First-principles data

When zinc-blende BP (space group F-43m) (-0.5% uniaxial strain along [111]) is calculated with PET-OMat-S (machine-learned potential), the volume is 11.7 Å³/atom. In experiments on unstrained BP (F-43m), the volume is 11.68 Å³/atom (diffraction).